Q: What does DFT-r2SCAN give for CeIrCoO₆ (P312)?
A: The lowest Γ-point phonon frequency excluding acoustic modes (imaginary reported as negative) is -354.8 cm^-1.

Task: estimate the DFT-r2SCAN result for RuPdZn₂ (Fm3̄m).
Answer: electron-phonon coupling parameter 0.192 and electronic MFP λe (T = 300 K) 13.33 nm

Task: estimate the DFT-r2SCAN result for Mn (R-3m) (+1% biaxial strain in the (0001) plane).
Answer: cell parameter a 2.482 Å, c lattice constant 17.81 Å, calculated density 8.642 g/cm^3, mean nearest-neighbor separation 2.439 Å, distance from manganese to the closest atom in its first coordination shell 2.439 Å and d_max from Mn to its first coordination shell 2.482 Å
Experimentally, unstrained Mn (body-centred cubic) has a density of 7.43 g/cm³.

Task: estimate the DFT-PBEsol result for YZn₂Ge (P4/mmm) (+2.4% biaxial strain in the (001) plane, other dimensions held).
Answer: near-Fermi-level density of states (DOS, window half-width ≈ 0.2 eV) 0.305 states/eV per atom, mean magnitude of the group velocity on the Fermi surface 8.732 10⁵ m/s, strain energy per atom 13.35 meV atom⁻¹ and ⟨σ∥⟩ (tension positive) 4.676 GPa

Q: What does r2SCAN-L give for ZrAgSi (P6̄m2)?
A: The average volume per atom is 18 Å3/atom.

Task: estimate the SevenNet-l3i5+D3(BJ) (machine-learned potential) result for KH₂I (Pmmn) (remark: doubtful: it relaxed to a cell whose proportions differ from the given one's by over 8%; without LO-TO splitting).
Answer: highest optical phonon frequency at Γ 4210 cm^-1

Q: What does DFT-PBEsol give for SrIr₂In₂ (I4/mmm)?
A: The ΔHf is -0.3 eV atom⁻¹.

Task: estimate the AM05 result for KLiTlSb (R3m) (on the lattice of RbLiTlSb).
Answer: calculated energy band gap 0.4 eV

Task: estimate the PET-OMat-S (machine-learned potential) result for SrNi2In3 (P6/mmm).
Answer: G_VRH 24.89 GPa, modulus of elasticity (Hill average) 66.36 GPa, stiffness matrix element C11 85.22 GPa, stiffness matrix element C12 43.79 GPa, stiffness matrix element C13 63.89 GPa and stiffness matrix element C33 97.19 GPa

Task: estimate the DFT (LDA) result for wurtzite MgTe (P6₃mc).
Answer: average volume per atom 33 Å3/atom
Experiment gives it a volume of 32.42 Å³/atom (diffraction).

Q: What does DFT-HSE06 give for Na₂HfWO₆ (R3̄)?
A: The ΔHf is -2.6 eV atom⁻¹.

Task: estimate the DFT-PBEsol result for ScAlSi (P6̄2m).
Answer: near-Fermi-level density of states (DOS, window half-width ≈ 0.2 eV) 0.427 states/eV per atom, G_VRH 65.33 GPa, modulus of elasticity (Hill average) 161.4 GPa, stiffness matrix element C11 190.8 GPa, stiffness matrix element C12 66.02 GPa and stiffness matrix element C13 63.69 GPa

Task: estimate the rMS-RPBEl result for Mg2AuNi (P4/mmm).
Answer: ΔHf -0.4 eV atom⁻¹

Task: estimate the DFT-HSE06 result for KNaSiF₆ (P312).
Answer: calculated direct gap Eg,dir 9.154 eV

Q: What does PET-OMat-S (machine-learned potential) give for CaZn (Pm3̄m) (remark: without LO-TO splitting)?
A: The highest optical phonon frequency at Γ is 154 cm^-1.

Task: estimate the DFT-HSE06 result for Al₄Ga₂SbAs₅ (R3).
Answer: average volume per atom 24 Å3/atom

Task: estimate the r2SCAN+D4 result for LiSr₂AgSb₂ (P6̄m2).
Answer: average volume per atom 28 Å3/atom

Task: estimate the DFT-r2SCAN result for Hf₄C₂SbTe (P6̄m2).
Answer: basal-plane ρe-ph at room temperature 22.20 μΩ·cm, phonon-limited resistivity along the c axis at room temperature 48.54 μΩ·cm, electron-phonon coupling parameter 0.381 and electronic MFP λe (T = 300 K) 8.970 nm

Q: What does MACE-MPA-0 (machine-learned potential) give for Pt₂RhAl (P4/mmm)?
A: The ΔHf is -0.6 eV atom⁻¹.

Q: What does DFT-PBEsol give for YSF (P6₃mc)?
A: The calculated direct gap Eg,dir is 3.347 eV.

Q: What does SCAN give for NbRh₇ (Fm3̄m)?
A: The ΔHf is -0.3 eV atom⁻¹.

Q: What does DFT-PBEsol give for Cu6AsN (Fm-3m) (remark: doubtful)?
A: The mean high-frequency relative permittivity is 10.71 and the directionally averaged long-wavelength refractive index is 3.272.

Task: estimate the DFT-HSE06 result for AuInAg₂ (P4mm) (on the lattice of AuInSn2).
Answer: calculated energy band gap 0.0 eV

Task: estimate the DFT-HSE06 result for Ba₈Si₃GeO₁₆ (Pm).
Answer: average volume per atom 16 Å3/atom

Task: estimate the DFT-PBEsol result for LaAuMn₂ (R3m) (remark: not the ground state).
Answer: compression modulus 25 GPa

Q: What does r2SCAN+D3(BJ) give for 4H(a)-TaSe₂ (-3% biaxial strain in the (0001) plane, other dimensions held)?
A: The lowest Γ-point phonon frequency excluding acoustic modes (imaginary reported as negative) is 15.86 cm^-1.

Q: What does r2SCAN+D3(BJ) give for Mo₃S₄SeTe (Cm) (at 6 GPa)?
A: The d_max from Mo to its first coordination shell is 2.681 Å and the dilatation ΔV/V is -9.201 %.

Q: What does DFT-PBEsol give for Hf₂SnSiO₈ (Cmm2)?
A: The lowest Γ-point phonon frequency excluding acoustic modes (imaginary reported as negative) is 64.16 cm^-1, the mean high-frequency relative permittivity is 4.572 and the directionally averaged long-wavelength refractive index is 2.138.

Task: estimate the rev-vdW-DF2 result for In₂Al₂As₃Bi (R3m).
Answer: average volume per atom 28 Å3/atom

Q: What does PET-OMAD-S (machine-learned potential) give for CaLaBiTe (R3m)?
A: The compression modulus is 34 GPa.

Q: What does rVV10 give for BN (Fmm2) (+4.5% shear strain between [100] and [010])?
A: The strain energy per atom is 0.593 meV atom⁻¹ and the τ_shear is 0.462 GPa.

Q: What does DFT-HSE06 give for CaPd₃B (P4mm) (+4.5% shear strain between [001] and [110]) (remark: without LO-TO splitting)?
A: The highest optical phonon frequency at Γ is 480 cm^-1.